{"compound": "Cu2Al2S3Se", "space_group": "C2", "method": "DFT-PBEsol", "average volume per atom [Å³/atom]": 18.9}
{"compound": "GeRb2S3", "space_group": "C2/m", "system": "+0.5% biaxial strain in the (100) plane", "method": "DFT-PBE", "average volume per atom [Å³/atom]": 32.5, "expt.": "unstrained GeRb2S3 (C2/m): volume 30.40 Å³/atom (296 K, diffraction)"}
{"compound": "MgTa2O6", "space_group": "P42/mnm", "method": "DFT-PBEsol", "average volume per atom [Å³/atom]": 11.4, "expt.": "volume 11.38 Å³/atom (diffraction)"}
{"compound": "ordered In0.5Al0.5P0.5Sb0.5", "space_group": "R3m", "method": "DFT (LDA)", "average volume per atom [Å³/atom]": 26.5}